| formula | space group | case | method | result | measured |
|---|---|---|---|---|---|
| tetragonal PtCdBa | P4/nmm, No. 129 | - | HSE06 hybrid DFT | calculated bandgap energy 0.00 eV | - |
| orthorhombic Os2FeZrB2 | Cmmm, No. 65 | spins up-up-down | HSE06 hybrid DFT | net magnetization 0.15 μ_B/atom | - |
| orthorhombic Al2ZnW | Pmm2, No. 25 | - | PET-OMAD-S (machine-learned potential) | atomic volume 14.9 Å³/atom | - |
| Au | Cmcm | - | BEEF-vdW | atomic volume 18.7 Å³/atom | Au (Fm-3m): volume = 16.96 Å³/atom (diffraction) |
| trigonal Pt3SnS4Se4 | P3m1, No. 156 | at 1 GPa | DFT (PBEsol) | density of states within about 0.4 eV of the Fermi energy 0.165 states/eV per atom | - |
| tetragonal Cu2Fe4Ti5Sc | I4/mmm, No. 139 | - | MACE-MPA-0 (machine-learned potential) | heat of formation -0.24 eV/atom | - |
| orthorhombic ordered Ta0.5Nb0.5ZrTi2As2 | Amm2, No. 38 | - | MACE-MPA-0 (machine-learned potential) | bulk elastic modulus 170 GPa | - |
| monoclinic BiAlAg2O4 | P2/m, No. 10 | - | SevenNet-0 (machine-learned potential) | atomic volume 14.7 Å³/atom | - |